First-principles data

Compound & Symmetry & System & lab value & Functional & Remark & Result \\
\hline
(103) ordered MgTe0.5S0.5 surface & I-42d, No. 122 & - & - & r²SCAN+rVV10 & - & surface energy σ 0.67 J/m^2 \\
BiF6NaTl2 & C2/c, No. 15 & element: F & - & r²SCAN, harmonic & - & 1D u_rms(F) at 298 K (r2SCAN) 0.173 Å \\
vanadium aluminum carbide MAX phase & - & spin-orbit: if heavy & - & phonons alone in r²SCAN, at 300 K & - & intrinsic (phonon-limited) resistivity ρe-ph at room temperature (r²SCAN plus SOC correction, if any) 18.54 micro-ohm cm; r2SCAN electron mean free path at room temperature, including any spin-orbit correction 7.0 nm \\
BiFeHfO6Pb & R3, No. 146 & - & - & r²SCAN+U, for one domain at 0 K & - & unsigned longitudinal piezoelectric modulus d in the c direction 15.5 pC/N \\
BiSb2Te4 & R-3m & - & - & vdW-DF-cx & - & ΔHf -0.08 eV atom⁻¹ \\
O11Ta6Ti2 & P-3m1, No. 164 & - & - & r²SCAN+U & - & modulus of rigidity 87 GPa; Young's modulus 229 GPa \\
CaCuO2 & Cmcm, No. 63 & - & CaCuO2 (P4/mmm): bulk modulus = 96 GPa & r²SCAN+U & - & incompressibility 126 GPa \\
GaN2Y & I-42d, No. 122 & - & - & r²SCAN & - & magnetization M 0.00 μ_B/atom \\
AgCuO4Rh2 & R-3m, No. 166 & pair: Ag Cu & - & PET-MAD scaled to r²SCAN+U, in a cluster expansion on structures that the potential relaxed and DFT didn't & for two elements that lie mostly apart & order–disorder temperature TOD from a cluster expansion fitted to ML-potential energies and scaled to DFT 990 K; complete disordering temperature (MLIP-based cluster expansion, scaled to DFT) 1070 K \\
MgAl2SiP4 & Pmc21 & - & - & HSE06 & - & computed min. direct gap 2.50 eV \\
AsSSc3Se & P3m1, No. 156 & - & - & r²SCAN+rVV10 & - & hyperbolic window width ΔE 0.00 eV; chroma √(a*² + b*²) 10; L* 55; a* -6; b* -9; minimum plasma energy over polarizations 3.42 eV \\
Ca2Ga3Si3O12F & P21/m & - & - & an optimally tuned hybrid with spin-orbit coupling & - & computed electronic band gap 7.38 eV \\
CuO2Pd & Pmmm, No. 47 & temperature: 300 & - & Boltzmann equation in the hybrid HSE06 & - & average phonon broadening relative to mode frequency at room temperature from the BTE with the HSE06 hybrid functional 0.58 %; relative coherence contribution to the lattice thermal conductivity at room temperature (BTE, HSE06) 0.13 % \\
Hf2Zr2Os2PdPtSb4 & C2 & - & - & r²SCAN & - & magnetization M 0.00 μ_B/atom \\
F2NbO2Tl & Pc, No. 7 & - & - & r²SCAN+rVV10 & - & ΔHf -2.74 eV atom⁻¹ \\
B3 zinc oxide & - & temperature: 300 & ZnO (P63mc): thermal conductivity = 54 W/(m K) (single crystal, along c, 300 K) & HSE06 & - & BTE-predicted c-direction phonon thermal conductivity κph at room temperature in HSE06 59.47 W/(m·K) \\
MgN4Ti4 & I4/mmm, No. 139 & - & - & PBEsol & - & magnetization M 0.00 μ_B/atom \\
AlVWO6 & P42nm & - & - & r²SCAN+U & - & ΔHf -2.64 eV atom⁻¹ \\
ordered In0.75Al0.25N & Cm, No. 8 & - & - & DD-RSH-CAM with spin-orbit coupling & - & offset of the lowest direct gap above the band gap calculated with DD-RSH-CAM 0.00 eV \\
B10C2LiMg5 & Amm2, No. 38 & - & - & r²SCAN & - & volume 9.0 Å3/atom \\
BrCl3F4O8Sb8 & Pm, No. 6 & - & - & r²SCAN+rVV10 with the gap of HSE06, with independent particles & - & film extinction coefficient at 193 nm 1.00; index of refraction of the film at 193 nm 2.10 \\
Br2Ca2Te & R3m, No. 160 & gap: G0W0, wavelength: 193, period: 100, width: 30, height: 150 & - & r²SCAN with the gap of G0W0@r²SCAN, with independent particles & - & index of refraction of the film at 193 nm 2.47; film extinction coefficient at 193 nm 0.68 \\
Bi2O7Rh2 & Fd-3m, No. 227 & - & - & r²SCAN & - & calculated density 9.00 g/cm^3; E_hull (compound itself excluded from the hull) -3 meV per atom; cohesive energy per atom 4.32 eV atom⁻¹; DOS at the Fermi level 0.45 per eV per atom \\
(11-20) TaW6 surface & R-3m, No. 166 & - & - & r²SCAN+D4 & - & surface energy σ 3.73 J/m^2 \\